Calculated properties

When CsPbIrH$_{6}$ [P3m1, No. 156] is calculated with DFT-PBEsol, the ΔE$_{f}$ is -0.2 eV/atom.
We ran DFT-HSE06 on Ba$_{2}$Zn$_{2}$SnAs [P$\bar{6}$m2, No. 187] (fixed Ba$_{2}$Au$_{2}$SnAs cell) and found that its calculated electronic band gap is 0.0 eV.
We ran DFT-r2SCAN on Cu$_{2}$Al$_{2}$S$_{3}$Te [C2, No. 5] (biaxial ε$_{∥}$ = +1.5%, (100) plane) (remark: without LO-TO splitting) and found that its highest optical phonon frequency at Γ is 420 cm⁻¹.
We ran DFT (LDA) on MoAs [P-6m2] and found that its average volume per atom is 16 Å³ per atom.
When Ag$_{3}$PSe$_{4}$ [P$\bar{4}$3m, No. 215] is calculated with SevenNet-l3i5 (machine-learned potential), the bulk modulus B$_{0}$ is 40 GPa.
We ran DFT (LDA) on B2CO [I-42d] (at 5 GPa) and found that its average volume per atom is 6 Å³ per atom.
We ran r2SCAN+rVV10 on PtPbBiO6 [P312] and found that its density of states N(E) averaged over approximately E$_{F}$ ± 0.2 eV is 0.295 states/eV per atom.
When NaScAs$_{2}$O$_{7}$ [C2, No. 5] is calculated with DFT-PBEsol, the ΔE$_{f}$ is -2.0 eV/atom.
When InGaS2Se [Cmc21] (-2.25% uniaxial strain along [010]) is calculated with r2SCAN+D3(BJ), the lowest optical-branch frequency at the BZ center (negative for an imaginary mode) is 42.10 cm⁻¹.
We ran SevenNet-l3i5 (machine-learned potential) on Hf$_{4}$SnPbAs$_{6}$ [I$\bar{4}$2m, No. 121] and found that its average volume per atom is 20 Å³ per atom.
We ran DFT-PBEsol on SrCa2As2 [P-3m1] (+2.4% biaxial strain in the (0001) plane) and found that its total energy per atom referenced to zero strain is 6.399 meV per atom and its mean in-plane normal stress in the tension-positive convention is 1.367 GPa.
We ran DFT-PBEsol on Al$_{2}$Ga$_{2}$SbAs$_{3}$ [Pmm2, No. 25] (biaxial ε$_{∥}$ = -0.75%, (001) plane) (remark: without LO-TO splitting) and found that its highest optical phonon frequency at Γ is 373 cm⁻¹.
We ran DFT-HSE06 on ScKTe$_{2}$ [P$\bar{4}$2$_{1}$m, No. 113] and found that its calculated min. direct gap is 1.478 eV.
We ran DFT-r2SCAN on K2LiTlI4 [P2/m] and found that its ρ is 4.084 g cm⁻³, its mean distance to the closest neighbouring atom is 3.310 Å, its length of lattice vector a is 8.358 Å, its b-axis lattice constant is 4.843 Å, its c-axis lattice parameter is 8.468 Å and its angle between the a and c axes of the conventional cell is 109.0 deg.
When CoCu$_{2}$In$_{2}$ [P3m1, No. 156] (pressurized to 16 GPa) is calculated with HISS, the density of states N(E) averaged over approximately E$_{F}$ ± 0.2 eV is 0.247 states/eV per atom, the spin polarization P close to the Fermi level is -23.94 % and the largest single-site spin moment (m$_{max}$) is 1.969 μ_B.
We ran PET-MAD-S 1.6 (machine-learned potential) on ordered Ta$_{1.5}$Nb$_{2.5}$Pt [Amm2, No. 38] (applied [010]–[100] shear of +2.4%) and found that its total energy per atom referenced to zero strain is 2.395 meV per atom and its shear component of the stress tensor is 1.859 GPa.
We ran DFT-r2SCAN on Ba4GeS5 [I4] (remark: doubtful) and found that its hole effective mass (harmonic mean over directions) is 1.708 m_0.
When Ca$_{4}$BiTe$_{2}$I [I4/mmm, No. 139] is calculated with DFT-PBEsol (remark: without LO-TO splitting), the highest optical phonon frequency at Γ is 176 cm⁻¹.
When YAu5 [F-43m] is calculated with HSEsol, the calculated electronic band gap is 0.0 eV.
When NbSi [Pnma] is calculated with MACE-MPA-0 (machine-learned potential), the average volume per atom is 15 Å³ per atom.
When InAl4AsPSb3 [Cm] is calculated with DFT-HSE06, the calculated electronic band gap is 1.4 eV.
We ran DFT-PBEsol on Hg$_{2}$Cd$_{2}$Se$_{2}$TeS [P1, No. 1] and found that its average volume per atom is 29 Å³ per atom.
When Li2ClBr [P-4m2] is calculated with DFT-PBEsol, the static dielectric constant κ is 5.
When SrAg$_{2}$Sn$_{3}$ [P6/mmm, No. 191] is calculated with HSEsol, the elastic constant C$_{33}$ is 128.5 GPa, the elastic constant C$_{44}$ is 7.62 GPa, the Voigt-Reuss-Hill Poisson ratio ν$_{VRH}$ is 0.354, the longitudinal wave velocity of the polycrystalline aggregate is 3.422 km s⁻¹, the aggregate shear-wave velocity V$_{S}$ is 1.625 km s⁻¹ and the Debye temperature (elastic) is 185.2 K.
We ran DFT-PBEsol on Fe$_{7}$Pd [R$\bar{3}$m, No. 166] and found that its bulk modulus B$_{0}$ is 175 GPa.
We ran PET-OMAD-S (machine-learned potential) on NbRu$_{2}$Mo$_{5}$ [I4/mmm, No. 139] and found that its isotropic shear modulus μ (Hill approximation) is 75.47 GPa, its E$_{VRH}$ is 206.3 GPa, its elastic constant C$_{11}$ is 346.0 GPa, its elastic constant C$_{12}$ is 217.0 GPa, its elastic constant C$_{13}$ is 213.9 GPa and its elastic constant C$_{33}$ is 345.8 GPa.
We ran DFT-PBEsol on WRuNi2 [P4/mmm] (remark: without LO-TO splitting) and found that its highest optical phonon frequency at Γ is 258 cm⁻¹.
We ran DFT-PBEsol on Sr$_{2}$Au [Cmce, No. 64] (fixed Ba$_{2}$Au cell) and found that its density of states N(E) averaged over approximately E$_{F}$ ± 0.2 eV is 0.765 states/eV per atom.
We ran DFT-r2SCAN on Bi3O4I [P4/mmm] and found that its ΔE$_{f}$ is -1.2 eV/atom.
When manganese sulfide (MnS) [Cmc2$_{1}$, No. 36] is calculated with r2SCANh, the largest single-site spin moment (m$_{max}$) is 4.398 μ_B. As measured, MnS (α, Fm-3m) has an ordered moment of 5 μB (for Mn, low temperature, neutron diffraction).
When magnesium metasilicate (MgSiO$_{3}$) [R3c, No. 161] is calculated with rigid-ion Morse (force field), the average volume per atom is 9 Å³ per atom. Measurements on MgSiO3 (Pbca) find a volume of 10.42 Å³/atom (diffraction).
When TaMoCo6 [P4/mmm] is calculated with HSE12s+SOC, the calculated electronic band gap is 0.0 eV.